PdNi8CuSn2 in P3m1 / r2SCAN+rVV10 / computed VBM–CBM gap 0.00 eV
Co5Al6 in Immm, uniaxial strain ε = +1.6% along [100] / r2SCAN / computed VBM–CBM gap 0.00 eV
CoPd in Pmma, biaxial ε∥ = -3%, (001) plane / MS2 / computed VBM–CBM gap 0.00 eV; vs experiment: unstrained Pd0.5Co0.5 (alloy): band gap 0 eV (metallic, no gap)
SnBr2 (tin(II) bromide) in P-3m1 / DD-RSH-CAM / computed VBM–CBM gap 3.07 eV; vs experiment: SnBr2 (Pnma): band gap 3.4 eV (powder, 300 K, diffuse reflectance)